Simulation summary

Experiment gives CrN (Fm-3m) a Young's modulus of 400 GPa (B1-NaCl). Experiment gives CrN (Fm-3m) a Poisson's ratio of 0.22 (film) and a C11 of 540 GPa (film, X-ray diffraction strain analysis of a polycrystalline coating).
Q: What does HSEsol give for rocksalt CrN?
A: The isotropic shear modulus is 218 GPa, the isotropic Young's modulus is 524 GPa, the isotropic Poisson's ratio is 0.201, the elastic constant C11 is 681 GPa, the elastic constant C12 is 97.2 GPa and the elastic constant C13 is 97.2 GPa.

As measured, ZrFe2 (Fd-3m) has a volume of 14.83 Å³/atom (diffraction).
Task: estimate the revPBE result for C15 ZrFe₂ (Fd-3m).
Answer: volume 14.8 Å³ per atom

In experiments on Ti2O3 (R-3c), the formation enthalpy is -1521 kJ/mol (trigonal, 298 K).
Task: estimate the revPBE result for corundum-type Ti₂O₃ (R-3c).
Answer: formation energy -2.71 eV per atom

When CeB4 (P4/mbm) is measured, a = 7.205, c = 4.091 Å (tetragonal).
Task: estimate the r²SCAN-L result for tetragonal CeB₄ (P4/mbm).
Answer: lattice constant a 7.188 Å and lattice constant c 4.081 Å

In the lab, NdAlGe (I41md) shows a = 4.224, c = 14.624 Å (tetragonal LaPtSi type, 4.8 K, single crystal neutron diffraction).
Q: What does PBE+D3 give for NdAlGe (I41md)?
A: The lattice constant a is 4.214 Å and the lattice constant c is 14.655 Å.

When SrTiO3 (Pm-3m) is measured, a = 3.905 Å.
Task: estimate the AM05 result for cubic SrTiO₃ (Pm-3m).
Answer: lattice constant a 3.896 Å

In the lab, CsDyCdSe3 (Cmcm) shows a volume of 31.00 Å³/atom (153 K, diffraction).
Task: estimate the revPBE result for CsDyCdSe3 (Cmcm).
Answer: volume 34.6 Å³ per atom

Q: What does BEEF-vdW give for tetragonal Ba₃InS₄Cl (I4/mcm)?
A: The calculated least direct gap is 2.99 eV.

Task: estimate the LAK result for monoclinic TaPt₃ (P2₁/m).
Answer: lattice constant a 4.948 Å, lattice constant b 5.625 Å, lattice constant c 9.425 Å and cell angle β 100.52 degrees

Task: estimate the vdW-DF-cx result for paraelectric SbSI (Pnma).
Answer: bulk modulus 23 GPa

When Zn2MoO4(SeO3) (P21) is measured, the volume is 13.87 Å³/atom (293 K, diffraction).
Task: estimate the MS2 result for monoclinic Zn₂MoO₄(SeO₃) (P2₁).
Answer: volume 13.9 Å³ per atom

Experiment gives Tl3AsSe3 (R3m) a C33 of 37.2 GPa (acoustic velocity) and a C44 of 8.15 GPa (acoustic velocity).
Q: What does r2SCAN give for rhombohedral Tl₃AsSe₃ (R3m)?
A: The elastic constant C33 is 25.6 GPa, the elastic constant C44 is 6.1 GPa and the elastic constant C66 is 5.0 GPa.

Task: estimate the r2SCAN result for Pr2Te4O11 (C2/c).
Answer: formation energy -1.97 eV per atom

Task: estimate the PBE0 result for cubic Ba₂ZnWO₆ (Fm-3m).
Answer: formation energy -2.52 eV per atom

In the lab, MnCl2 (R-3m) shows a = 3.711, c = 17.59 Å (scacchite, rhombohedral).
Task: estimate the vdW-DF-cx result for scacchite (MnCl₂) (R-3m).
Answer: lattice constant a 3.634 Å and lattice constant c 17.799 Å

In the lab, CrO2 (P42/mnm) shows a volume of 9.50 Å³/atom (diffraction).
Q: What does revPBE+D3 give for rutile-type CrO₂?
A: The volume is 9.5 Å³ per atom.